DFT results

Compound & Space group & Case & lab value & Theory & Result \\
\hline
C & R-3m & -0.5% uniaxial strain along [1-100] & unstrained C (Fd-3m): volume = 5.67 Å³/atom (diffraction) & rev-vdW-DF2 & volume 9.0 Å³ per atom \\
Al$_2$PAs & R3m & - & - & GW (G0W0@PBE) & calculated smallest direct gap 2.963 eV \\
ZrMoN2 & R-3m & - & - & r²SCAN & lattice constant a 3.198 Å; lattice constant c 14.98 Å; density 8.081 g/cm³; mean distance to the nearest neighbour 2.228 Å \\
NaBa$_4$Bi$_3$O & I4/mcm & under uniaxial strain of +1% in the [001] direction & - & GGA-PBEsol & mean transverse strain -0.313 % \\
BaSrHfZrO6 & P2/m & at 8 GPa & - & RPBE & hole mass (harmonic mean over directions) 1.509 m_e \\
HfZr$_3$Au$_6$In$_6$ & I-42m & -2.4% biaxial strain parallel to (001) & - & GGA-PBE & strain normal to the (001) plane 3.026 % \\
body-centered cubic Mo & - & - & shear modulus = 125.6 GPa (bcc, polycrystal, 298 K), Young's modulus = 325 GPa (bcc), C11 = 460 GPa (bcc), C12 = 163 GPa (body-centered cubic, quoted earlier experiment) & LAK & density of states within about 0.2 eV of the Fermi level 0.536 states/eV per atom; mean Fermi velocity 8.227 10⁵ m/s; shear modulus (Hill average) 114.7 GPa; Young's modulus (Hill average) 297.4 GPa; elastic constant C11 451.2 GPa; elastic constant C12 140.3 GPa \\
Mn$_3$Ni$_2$O$_7$ & Cmcm & - & - & PBE+U & largest spin moment on one atom 4.050 μB \\
Sr2TiNbO6 & P4/mmm & - & - & vdW-DF-cx & density of states within about 0.2 eV of the Fermi level 0.209 states/eV per atom \\
YInN$_2$ & P-3m1 & P = 8 GPa & - & GGA-PBEsol & hole mass (harmonic mean over directions) 0.418 m_e \\
Pd$_8$Ge$_3$Si & Pmm2 & P = 8 GPa & - & WC & density of states within about 0.4 eV of the Fermi level 0.440 states/eV per atom \\
MoS$_3$ & - & 2D form & - & GGA-PBEsol & electron affinity 5.39 eV \\
In3GaSe3S & P3m1 & +1% biaxial strain in the (0001) plane & - & PBE+D3(BJ) & calculated smallest direct gap 0.263 eV \\
KAlV$_3$O$_8$ & Cm & - & - & PBE+U & lattice constant a 12.40 Å; lattice constant b 3.875 Å; lattice constant c 6.344 Å; β of the conventional cell 107.7 ° \\
InTe & C2/m & - & InTe (Fm-3m): volume = 29.22 Å³/atom (diffraction) & LDA & volume 29.5 Å³ per atom \\
BiAlS$_3$ & R3c & P = 1 GPa & - & GGA-PBEsol & static dielectric constant 30.2 \\